Calculated properties

Q: What does GGA-PBE give for As1 Ba1 Co2 O8 P1 in R3, no. 146 ((0001) biaxial strain, ε = -1%)?
A: The magnetic moment is 0.46 μB per atom.

Task: estimate the r²SCAN result for Ag1 Bi1 I1 P1 in R3m, no. 160.
Answer: lowest optical phonon at the zone centre (negative if imaginary) 41.42 cm⁻¹

Q: What does GGA-PBE give for Ge2 Hf1 O8 Zr1 in I-4, no. 82 (at 2.5 GPa)?
A: The change in volume is -1.161 %.

Q: What does MACE-MPA-0 (machine-learned potential) give for C1 Mo1 S1 Zr1 in P-6m2, no. 187?
A: The bulk modulus is 166 GPa.

Task: estimate the GGA-PBE result for Hf3 O8 Zr1 in P1, no. 1.
Answer: volume 11.3 Å³ per atom

Task: estimate the LDA result for Ge1 N2 O1 Si1 in Cc, no. 9 ((001) biaxial strain, ε = +3%).
Answer: hole mass (harmonic mean over directions) 2.318 m_e

Measurements on In2O3 (R-3c) find a volume of 12.61 Å³/atom (diffraction).
Q: What does r²SCAN give for indium(III) oxide in C2/m, no. 12?
A: The volume is 13.3 Å³ per atom.

In experiments on BaZrO3 (Pm-3m), the formation enthalpy is -1780 kJ/mol (298 K, Barin's thermochemical tables).
Task: estimate the GGA-PBEsol result for cubic BZO.
Answer: formation energy -3.38 eV per atom

Experiment gives unstrained BN (zincblende, F-43m) an electronic permittivity of 4.5.
Q: What does GGA-PBE give for BN in F-43m (+1% biaxial strain in the (001) plane)?
A: The lowest optical phonon at the zone centre (negative if imaginary) is 1003 cm⁻¹ and the mean electronic relative permittivity is 4.624.

Q: What does PBE+D3(BJ) give for Cd6 S3 Se1 Te2 in P3m1, no. 156 (remark: doubtful: so small a gap may close between the k-points)?
A: The calculated band gap is 0.05 eV.

In the lab, Ag2O (Pn-3m) shows a volume of 17.50 Å³/atom (diffraction).
Q: What does PET-OMat-S (machine-learned potential) give for cubic silver(I) oxide?
A: The volume is 18.6 Å³ per atom.

Task: estimate the r²SCAN result for HfNbNO3 in P21 (-1% biaxial strain in the (001) plane) (remark: doubtful).
Answer: electron effective mass 2.05 electron masses

Task: estimate the LDA result for In1 Nb1 S4 in R-3m, no. 166 (remark: without LO-TO splitting).
Answer: highest zone-center phonon 379 cm⁻¹

Q: What does GGA-PBEsol give for Ir1 Ni1 Pt2 Si4 in Pm, no. 6 (at 8 GPa)?
A: The density of states within about 0.2 eV of the Fermi level is 0.249 states/eV per atom.

Task: estimate the GGA-PBEsol result for Co1 Ge1 Pt3 Si3 in Pm, no. 6 (at 5 GPa).
Answer: lattice constant a 5.394 Å, lattice constant b 3.515 Å, lattice constant c 5.878 Å, density 11.94 g/cm³, mean distance to the nearest neighbour 2.354 Å and mean distance from the Co site to its 10 nearest neighbours 2.540 Å

Q: What does MACE-MPA-0 (machine-learned potential) give for Na2H2OTe in Pm (-3% uniaxial strain along [010], other dimensions held)?
A: The energy relative to the unstrained cell is 2.402 meV/atom and the uniaxial stress, positive in tension is -1.417 GPa.

Measurements on TlCl (Pm-3m) find a transverse speed of sound of 1.159 km/s (CsCl type, 298 K, Hill average from single-crystal constants, ultrasonic pulse) and a Debye temperature of 141 K (from elastic constants, ultrasonic elastic constants at 150-300 K).
Task: estimate the LDA result for B2 thallium(I) chloride.
Answer: transverse speed of sound in a polycrystal 1.350 km/s and elastic Debye temperature 153.0 K

Experiment gives MgGeN2 (Pna21) a band gap of 4.28 eV (film, optical transmittance).
Task: estimate the PBE+D3(BJ) result for magnesium germanium nitride in P3m1, no. 156 ((0001) biaxial strain, ε = -1.5%).
Answer: calculated band gap 0.35 eV

Q: What does LDA give for Bi2 Ge1 S2 Te2 in R3m, no. 160?
A: The volume is 26.2 Å³ per atom.

Q: What does LDA give for NbSn2 in Fddd (-2.4% uniaxial strain along [001])?
A: The density of states within about 0.4 eV of the Fermi level is 0.517 states/eV per atom.

As measured, BP (sphalerite, F-43m) has a density of 2.89 g/cm³ (300 K, pycnometry).
Task: estimate the GGA-PBEsol result for BP in Fm-3m.
Answer: density 3.514 g/cm³, mean distance to the nearest neighbour 2.145 Å, lattice constant a 4.290 Å and mean distance from the B site to its 6 nearest neighbours 2.145 Å

As measured, InSb (F-43m) has a bulk modulus of 45.6 GPa (zincblende, ultrasonic).
Q: What does GGA-PBEsol give for zinc-blende InSb in F-43m?
A: The bulk modulus is 43 GPa.

Task: estimate the GGA-PBEsol result for Cd3 Pb2 Se6 Zn1 in P4/mmm, no. 123 (at 1.5 GPa).
Answer: calculated band gap 0.00 eV

Q: What does AM05 give for Co1 Se4 V1 in Cmmm, no. 65 (at 2.5 GPa)?
A: The density of states within about 0.2 eV of the Fermi level is 0.797 states/eV per atom.

In the lab, Na1 Sb1 (monoclinic, P21/c) shows a density of 4.03 g/cm³ (calculated from crystal structure).
Task: estimate the GGA-PBE result for Na1 Sb1 in F-43m, no. 216.
Answer: density 2.816 g/cm³, mean distance to the nearest neighbour 3.026 Å, lattice constant a 6.989 Å and shortest distance from Na to another atom 3.026 Å

Task: estimate the RPBE+U result for Mo1 Nb2 O8 W1 in C2/m, no. 12.
Answer: density of states within about 0.4 eV of the Fermi level 0.318 states/eV per atom, spin polarisation near the Fermi level -40.78 % and largest spin moment on one atom 2.283 μB

Q: What does PBE+D3(BJ) give for GeSiC2 in P-6m2 (+1.5% biaxial strain in the (0001) plane)?
A: The lowest optical phonon at the zone centre (negative if imaginary) is 41.82 cm⁻¹ and the mean electronic relative permittivity is 9.591.

Task: estimate the PET-OMat-S (machine-learned potential) result for TiWRuAg in P4mm.
Answer: shear modulus (Hill average) 59.62 GPa, Young's modulus (Hill average) 157.6 GPa, elastic constant C11 266.9 GPa, elastic constant C12 121.3 GPa, elastic constant C13 134.5 GPa and elastic constant C33 133.3 GPa

When PbTiO3 (P4mm) is measured, the highest zone-centre phonon is 794 cm⁻¹ (tetragonal, single crystal, A1(LO3) mode, Raman).
Q: What does PET-OMat-S (machine-learned potential) give for tetragonal PbTiO3 in P4mm (remark: without LO-TO splitting)?
A: The highest zone-center phonon is 754 cm⁻¹.

Q: What does MACE-MPA-0 (machine-learned potential) give for Fe1 Ge1 V6 in Pm-3, no. 200?
A: The shear modulus (Hill average) is 81.32 GPa, the Young's modulus (Hill average) is 208.4 GPa, the elastic constant C11 is 286.4 GPa, the elastic constant C12 is 94.79 GPa, the elastic constant C44 is 72.86 GPa and the Poisson's ratio (Hill average) is 0.281.

Task: estimate the GGA-PBEsol result for As2 Nb1 P2 W1 in Cm, no. 8 (+3% [001] uniaxial strain, lateral dimensions fixed).
Answer: density of states within about 0.2 eV of the Fermi level 0.430 states/eV per atom, energy relative to the unstrained cell 12.37 meV/atom and uniaxial stress, positive in tension 8.037 GPa

Experimentally, unstrained AlSb (F-43m) has a static permittivity of 12.04.
Task: estimate the GGA-PBE result for wurtzite aluminum antimonide ((11-20) biaxial strain, ε = -2.4%) (remark: doubtful).
Answer: static dielectric constant 12.8